Calculated properties

Experiment gives AsCuSe (Pbcn) a volume of 21.29 Å³/atom (diffraction). AsCuSe in Pnma was studied in r2SCAN, where its V/N equals 21.4 Å³/atom.
Within r2SCAN, the lanthanum silver nickel oxide La2Ag2NiO4 in P4/mmm is found to have a V/N of 15.5 Å³/atom.
Measurements on MgTe (P63mc) find a volume of 33.00 Å³/atom (diffraction). MgTe in R-3m was studied in r2SCAN+rVV10, where its V/N equals 26.0 Å³/atom.
Within r2SCAN, the hafnium silicide Hf3Si in Pm-3n is found to have a V/N of 19.4 Å³/atom.
Br3Cl3INb3Te in P3m1 was studied in r2SCAN+rVV10, where its V/N equals 27.0 Å³/atom.
the magnesium aluminum titanium nitride MgAlTi6N8 in Fm-3m was studied in PBEsol, where its V/N equals 9.2 Å³/atom.
B2C8Sr in C2/c was studied in HSE06, where its V/N equals 12.4 Å³/atom.
Within r2SCAN, the tungsten iron boride WFe2B2 in Cmmm is found to have a V/N of 9.6 Å³/atom.
Al6(C3H8N6)F20·2H2O in Fmm2 was studied in r2SCAN+rVV10, where its V/N equals 9.3 Å³/atom.
Within r2SCAN+rVV10, PtSSi in Pbca is found to have a V/N of 16.4 Å³/atom.
Within r2SCAN+rVV10, the barium lead selenide Ba3PbSe4 in Pm-3m is found to have a V/N of 34.3 Å³/atom.
Within r2SCAN+rVV10, GaIn15N16O4Zn4 in P1 is found to have a V/N of 14.5 Å³/atom.
As measured, MgPdF6 (R-3) has a volume of 12.06 Å³/atom (diffraction). Within LDA, the magnesium palladium fluoride MgPdF6 in R-3 is found to have a V/N of 11.2 Å³/atom.
the hafnium vanadium oxide HfVO3 in Pna2_1 was studied in r2SCAN+U, where its V/N equals 11.3 Å³/atom.
Co3Ge3RhSn3Te6 in R3 was studied in r2SCAN, where its V/N equals 22.8 Å³/atom.
In the lab, AgGaO2 (Pna21) shows a volume of 13.59 Å³/atom (293 K, diffraction). AgGaO2 in Pna21 was studied in r2SCAN, where its V/N equals 13.6 Å³/atom.